Calculated properties

r2SCAN+rVV10 run on CdZn2BAs4 (I-42m) finished: average volume per atom = 20.5 Å³ per atom
r2SCAN+rVV10 run on Ga2Ge3Bi5 (P1) finished: average volume per atom = 29.2 Å³ per atom
r2SCAN+rVV10 run on PdIn2Se4 (C2/c) finished: average volume per atom = 24.6 Å³ per atom
r2SCAN+D4 run on orthorhombic CoTe2 finished: average volume per atom = 22.1 Å³ per atom; vs experiment: volume 21.60 Å³/atom (diffraction)
r²SCAN run on Fe12Pd4N3 (Pmm2) finished: average volume per atom = 11.8 Å³ per atom
r²SCAN run on Ca5VP4 (Cm) finished: average volume per atom = 24.9 Å³ per atom
r²SCAN run on TiMo4Ga2 (P-1) finished: average volume per atom = 15.2 Å³ per atom
r²SCAN run on VMn2C2 (Cmcm) finished: average volume per atom = 9.7 Å³ per atom
r²SCAN run on MnCoGe2 (Cmcm) finished: average volume per atom = 14.3 Å³ per atom
r²SCAN run on MnCu4Sn (F-43m) finished: average volume per atom = 13.8 Å³ per atom
r2SCANh run on AgMnFeO4 (P2/c) finished: average volume per atom = 13.0 Å³ per atom
r2SCAN+rVV10 run on Bi2Pt3S6 (P-3m1) finished: average volume per atom = 21.8 Å³ per atom